| compound | symmetry | system | measured | method | remark | highest phonon wavenumber at q = 0 (without LO–TO splitting) [cm-1] |
|---|---|---|---|---|---|---|
| Co2NiSi6 | I4/mmm | +2% uniaxial strain along [100], other dimensions held | - | MACE-MPA-0 (machine-learned potential) | without LO-TO splitting | 358 |
| RbBr | Pm-3m | - | RbBr (Fm-3m): highest zone-centre phonon = 88 cm⁻¹ (film, far-infrared transmission) | LDA | without LO-TO splitting | 89 |
| magnesium zinc selenide (MgZnSe$_2$) | P3m1 | +1.6% biaxial strain parallel to (0001) | - | PBEsol | without LO-TO splitting | 286 |
| Pt2Sb3 | P63/mmc | - | - | SevenNet-0 (machine-learned potential) | without LO-TO splitting | 128 |
| nickel selenide (NiSe) | P4$_2$/mmc | - | - | PET-OMAD-S (machine-learned potential) | without LO-TO splitting | 319 |
| palladium antimonide (PdSb$_2$) | Pa-3 | - | - | PBE | without LO-TO splitting | 181 |
| quartz (SiO$_2$) | P3$_2$21 | -2% biaxial strain parallel to (0001) | unstrained SiO2 (P3221): highest zone-centre phonon = 1157 cm⁻¹ (1.5 K, infrared reflectivity fit) | PET-MAD-S 1.6 (machine-learned potential) | without LO-TO splitting | 1116 |
| Mg$_5$S$_4$Se | R3m | - | - | PET-OMAD-S (machine-learned potential) | without LO-TO splitting | 394 |